{"formula": "KLiBaCaH6", "sg": "F-43m", "xc": "r2SCAN", "magnetization M [Bohr magnetons per atom]": 0.0}
{"formula": "beta-GaS", "sg": "P63/mmc", "xc": "vdW-DF-cx", "average volume per atom [Å^3/atom]": 22, "observed": "volume 21.57 Å³/atom (diffraction)"}